Computed values

[r²SCAN] intermetallic Au₉AgIn₂ (space group P4/mmm): lattice constant a = 4.205 Å, lattice constant c = 12.26 Å
[HSE06] CuInBrI3 (space group P1), Cl substituting for I (site 3 of 3), 1 in 15: lattice constant a = 6.486 Å, lattice constant b = 6.607 Å, lattice constant c = 7.268 Å, mean distance from the doped site to its 2 nearest neighbours = 2.399 Å, change in volume per atom = -1.044 %
[r²SCAN] intermetallic Pt₈Ni (space group I4/mmm): lattice constant a = 8.287 Å, lattice constant c = 3.898 Å, density = 20.09 g/cm³, mean distance to the nearest neighbour = 2.713 Å, shortest distance between two atoms = 2.698 Å
[r²SCAN] Ta8CuN9 (space group R3m), far pair: lattice constant a = 9.005 Å, lattice constant c = 17.32 Å, shortest distance between the two Cu atoms = 5.945 Å
[r²SCAN] LaNbPO (space group P4/nmm), sulfur dopant on an oxygen site (S_O), substituted fraction x = 1/8: lattice constant a = 4.089 Å, lattice constant c = 9.351 Å, mean distance from the doped site to its 4 nearest neighbours = 2.620 Å, change in volume per atom = 3.038 %
[r²SCAN] Cu₂SnS₃ (dicopper tin trisulfide) (space group Cmc2₁): lattice constant a = 11.43 Å, lattice constant b = 6.618 Å, lattice constant c = 6.337 Å, density = 4.737 g/cm³, mean distance to the nearest neighbour = 2.314 Å, shortest distance between two atoms = 2.291 Å [measured: a = 11.457, b = 6.627, c = 6.322 Å (laboratory powder XRD, on the paper's own axes); Cu2SnS3 (cubic, F-43m): density = 4.68 g/cm³ (experimental, not X-ray)]
[r²SCAN] intermetallic ZrAuZn₂ (space group F-43m), aluminum dopant on a zinc site (Al_Zn) (next to 4 Au and 4 Zn), substituted fraction x = 1/16: lattice constant a = 6.477 Å, mean distance from the doped site to its 8 nearest neighbours = 2.802 Å, change in volume per atom = 0.341 %
[PBEsol] gamma′-trinickel aluminide, lithium dopant on an aluminum site (Li_Al), substituted fraction x = 1/8: lattice constant a = 3.514 Å, mean distance from the doped site to its 12 nearest neighbours = 2.483 Å, change in volume per atom = -0.440 %
[r²SCAN] intermetallic WMo₁₁ (space group Immm): lattice constant a = 4.460 Å, lattice constant b = 6.305 Å, lattice constant c = 13.37 Å
[HSE06] BeCu₂SiS₄ (space group I-42m): lattice constant a = 4.998 Å, lattice constant c = 10.77 Å
[r²SCAN] MgBeSn2P4 (space group I-4), Zn substituting for Mg, 1 in 4: lattice constant a = 5.590 Å, lattice constant c = 11.27 Å, mean distance from the doped site to its 4 nearest neighbours = 2.392 Å, change in volume per atom = -1.262 %
[r²SCAN] Ga7AlP3As5 (space group Cm), S substituting for As (site 4 of 5), 1 in 10: lattice constant a = 13.08 Å, lattice constant b = 3.991 Å, lattice constant c = 13.59 Å, mean distance from the doped site to its 4 nearest neighbours = 2.449 Å, change in volume per atom = 0.078 %
[r²SCAN] WMoSn (space group I4/mmm): lattice constant a = 3.199 Å, lattice constant c = 21.94 Å, density = 11.79 g/cm³, mean distance to the nearest neighbour = 2.737 Å, mean distance from Mo to its 13 nearest neighbours = 2.935 Å
[PBEsol] rock-salt gallium monotelluride, boron dopant on a tellurium site (B_Te), 3.7% B doping: lattice constant a = 5.762 Å, mean distance from the doped site to its 6 nearest neighbours = 2.260 Å, change in volume per atom = -1.874 %
[HSE06] potassium copper hafnium sulfide (KCuHfS₃) (space group Cmcm): lattice constant a = 3.722 Å, lattice constant b = 14.22 Å, lattice constant c = 9.732 Å, density = 4.864 g/cm³, mean distance to the nearest neighbour = 2.489 Å, mean distance from Cu to its 4 nearest neighbours = 2.305 Å [measured: a = 3.717, b = 14.011, c = 9.766 Å (database listing of the structure in Z. Kristallogr. NCS 213, on the paper's own axes)]
[PBEsol] niobium iron boride (Nb₂FeB₂) (space group P4/mbm): lattice constant a = 5.834 Å, lattice constant c = 3.258 Å